- Ti3MoCo3Al [P-6m2]: PET-OMat-S (machine-learned potential) (remark: without LO-TO splitting) ω_max(Γ) 339 cm^-1
- VTa2TiS8 [#10]: vdW-DF2 net spin moment 0.13 μ_B/atom
- Cu6Co3TiZr2 [#69], +1.6% biaxial strain in the (001) plane: HISS DOS within ~0.4 eV of EF 0.236 states/eV per atom
- Pd3PtNb2 [#25], -0.75% biaxial strain in the (100) plane: DFT (r2SCAN) unit-cell parameter a 2.846 angstrom, cell length b 3.909 angstrom, unit cell dimension c 8.382 angstrom, density 12.47 g cm⁻³, mean nearest-neighbor separation 2.774 angstrom, smallest first-neighbour distance of platinum 2.780 angstrom
- SnHg3STe3 [P3m1], on the lattice of SnCd3STe3: DFT (r2SCAN) DOS within ~0.2 eV of EF 0.072 states/eV per atom
- Ti4Cu5Pt [#156]: DFT (PBEsol) atomic volume 13.8 Å3/atom
- Pd3Se2 [#155]: DFT (PBEsol) atomic volume 18.3 Å3/atom
- Pd2NiGe4 [R-3m]: r2SCAN+rVV10 atomic volume 16.2 Å3/atom
- Sn2TiWSe8 [#12]: PET-OMAD-S (machine-learned potential) B0 31 GPa
- Li4Rb3KTe4 [#107], -1.5% biaxial strain in the (001) plane: hybrid DFT (HSE06) unit-cell parameter a 6.849 angstrom, unit cell dimension c 16.05 angstrom, density 3.679 g cm⁻³, mean nearest-neighbor separation 3.105 angstrom, smallest first-neighbour distance of rubidium 3.622 angstrom, longest Rb–neighbour distance in the first coordination sphere 3.801 angstrom
- NiCr2S4 [Fd-3m], on the lattice of NiRh2S4: DFT (PBEsol) (remark: doubtful) net spin moment 0.60 μ_B/atom
- C5H10N2O6 [P21], at 2 GPa: r2SCAN+D3(BJ) lowest ω_opt(Γ) (< 0 if imaginary) 70.92 cm^-1
- L10 RhTi, -2% biaxial strain in the (001) plane: CHGNet 0.3.0 (machine-learned potential) strain energy Es 2.665 meV per atom, mean in-plane stress σ∥ (positive = tensile) -1.475 GPa
- CaSrO4 [C2/m], at 12 GPa: DFT (r2SCAN) (remark: doubtful: two programs disagree under PBEsol) hole conductivity effective mass (directional harmonic mean) 2.057 m0
- half-Heusler NiScSb: AM05+U Hill shear modulus 70.08 GPa, VRH Young's modulus 174.7 GPa, elastic stiffness coefficient c11 218.3 GPa, elastic stiffness coefficient c12 63.02 GPa, elastic stiffness coefficient c44 65.45 GPa, VRH Poisson's ratio 0.246
- Fe4BaO7 [#176]: DFT (PBEsol) (remark: not the ground state) computed E_gap 0.00 eV
- Cs2Cu2HfTe4 [C222]: AM05 computed Eg^dir 1.171 eV
- magnesium oxide (MgO): DFT (r2SCAN) VRH Poisson's ratio 0.184, polycrystalline longitudinal sound velocity 9.943 km s⁻¹, polycrystalline transverse sound velocity 6.185 km s⁻¹, θD from elastic constants 967.6 K [expt.: Poisson's ratio 0.18 (cubic), longitudinal speed of sound 9.707 km/s (rock salt, 300 K, Hill average of single-crystal elastic constants, ultrasonic pulse), transverse speed of sound 6.039 km/s (rock salt, 293 K, Hill average of single-crystal constants, resonance), Debye temperature 946 K (calorimetric, low-temperature limit)]
- Al3Ga3ScN7 [#8], -3% uniaxial strain along [010]: MACE-MPA-0 (machine-learned potential) atomic volume 11.4 Å3/atom
- Cu5AgNi2 [#12]: HISS net spin moment 0.23 μ_B/atom
- Ba3NiNb2O9 [P-3m1], -0.75% uniaxial strain along [11-20]: BEEF-vdW maximum local spin moment 1.589 μ_B [expt.: unstrained Ba3NiNb2O9 (P-3m1): ordered moment 1.81 μB (for Ni, 2 K, neutron powder diffraction)]
- C2H12Al2N2 [#14]: r2SCAN+D4+SOC hole conductivity effective mass (directional harmonic mean) 1.752 m0
- MoCsSeO6 [#149]: hybrid DFT (HSE06) (remark: doubtful: it includes the strain energy of another functional's geometry) ΔHf -1.34 eV atom⁻¹
- PdIr4Nb5 [#123], +2% uniaxial strain along [001]: MS0 computed E_gap 0.00 eV